YRu<sub>2</sub>Ge<sub>2</sub> (space group No. 139) by HSE06 -> volume 17.5 Å³ per atom [expt.: volume = 17.56 Å³/atom (diffraction)]
Rh<sub>3</sub>P<sub>3</sub>I<sub>4</sub>Cl<sub>2</sub> (space group No. 8) by LDA -> volume 22.8 Å³ per atom